Simulation summary

- tetragonal Zr<sub>2</sub>Pt<sub>2</sub>GaBi in I-42d: DFT-r2SCAN formation energy -1.00 eV per atom
- tetragonal Mn<sub>2</sub>CoInN in P4/mmm: DFT (LDA) computed band gap 0.00 eV
- hexagonal Sb2Te in P-3m1: r2SCAN+D3(BJ) volume 31.7 Å³ per atom
- tetragonal In<sub>9</sub>SnBi<sub>2</sub> in P4/mmm, (001) biaxial strain, ε<sub>∥</sub> = +1%, ε<sub>⊥</sub> = 0: r2SCAN-L density of states within about 0.4 eV of the Fermi level 0.515 states/eV per atom
- monoclinic Bi<sub>4</sub>Sc<sub>4</sub>Se<sub>8</sub>TeS<sub>3</sub> in Pm: PET-MAD-S 1.6+D3(BJ) (machine-learned potential) bulk modulus 35 GPa
- NbS in P-6m2: HISS volume 15.1 Å³ per atom [expt.: volume = 15.55 Å³/atom (diffraction)]
- UOsGa5 in P4/mmm, +3% biaxial strain in the (100) plane: DFT-HSE06 net magnetic moment 0.00 μB per atom
- monoclinic BeHgZnCdS<sub>4</sub> in Cm: DFT-HSE06 computed smallest direct gap 2.246 eV, hole mass (harmonic mean over directions) 0.424 m_e
- monoclinic NbPt<sub>2</sub>Se<sub>4</sub>Te<sub>2</sub> in Cm, uniaxially strained by +1% along [010]: DFT-HSE06 density of states within about 0.2 eV of the Fermi level 0.305 states/eV per atom
- MoFeIrGe in F-43m: DFT-r2SCAN (remark: not the ground state) density 12.46 g/cm³, mean distance to the nearest neighbour 2.622 Å, lattice constant a 6.056 Å, mean distance from the Fe site to its 8 nearest neighbours 2.622 Å
- A15 Mo<sub>3</sub>Pt, (001) plane strained biaxially by -1%: DFT-r2SCAN density 13.08 g/cm³, mean distance to the nearest neighbour 2.548 Å, shortest distance from Mo to its first shell of neighbours 2.457 Å, longest distance from Mo to its first shell of neighbours 3.065 Å, strain normal to the (001) plane 0.693 %
- orthorhombic CoAl<sub>2</sub>SO<sub>8</sub> in Cmmm, (001) biaxial strain, ε<sub>∥</sub> = +1.6%, ε<sub>⊥</sub> = 0: r2SCAN-L net magnetic moment 0.08 μB per atom
- hexagonal Gd<sub>3</sub>Zr<sub>2</sub>AlSn<sub>3</sub> in P6<sub>3</sub>/mcm: PBE+U formation energy -0.54 eV per atom
- Cs2TiI3Cl3 in Fmm2: evGW0@r2SCAN computed band gap 3.70 eV
- Y3Pd2In3 in P-62m: DFT-HSE06 computed band gap 0.00 eV
- hexagonal IrCo<sub>6</sub>Pt in P-6m2: PBEsol+DMFT largest lasting moment of a d shell in the paramagnet 0.736 μB, largest instantaneous moment of a d shell 1.619 μB, mass enhancement of the quasiparticles 1.970
- monoclinic InGa<sub>6</sub>P<sub>4</sub>Sb<sub>3</sub> in Cm, uniaxially strained by +1.5% along [010]: SevenNet-l3i5 (machine-learned potential) energy relative to the unstrained cell 1.305 meV/atom, uniaxial stress, positive in tension 1.113 GPa
- orthorhombic Fe<sub>3</sub>Co<sub>3</sub>Pt<sub>2</sub> in Fmmm, (010) biaxial strain, ε<sub>∥</sub> = -2.25%, ε<sub>⊥</sub> = 0: DFT-r2SCAN (remark: doubtful: it relaxed to a cell whose proportions differ from the given one's by over 8%) density of states within about 0.2 eV of the Fermi level 0.646 states/eV per atom, spin polarisation near the Fermi level -62.80 %, largest spin moment on one atom 3.164 μB, energy relative to the unstrained cell 19.66 meV/atom, mean in-plane stress, positive in tension -11.82 GPa
- Ca6Cd2N in Fm-3m, +0.5% biaxial strain in the (111) plane: DFT-PBEsol volume 27.8 Å³ per atom
- CoPtPd2Si5 in P3m1, +3% uniaxial strain along [0001], other dimensions held: AM05 density of states within about 0.2 eV of the Fermi level 0.377 states/eV per atom
- monoclinic NiFe<sub>8</sub>Pt<sub>3</sub> in P2/m: PBEsol+DMFT computed band gap 0.00 eV
- orthorhombic YPtAlGe in Cmcm, (001) biaxial strain, ε<sub>∥</sub> = -4.5%, ε<sub>⊥</sub> = 0: DFT-r2SCAN density of states within about 0.2 eV of the Fermi level 0.398 states/eV per atom
- tetragonal Y<sub>2</sub>PdMn<sub>3</sub>Ga<sub>4</sub> in P-4m2: r2SCAN+rVV10 volume 18.4 Å³ per atom
- triclinic SnC<sub>2</sub>N<sub>2</sub>Se<sub>2</sub> in P-1: rev-vdW-DF2 (remark: doubtful) hole mass (harmonic mean over directions) 0.671 m_e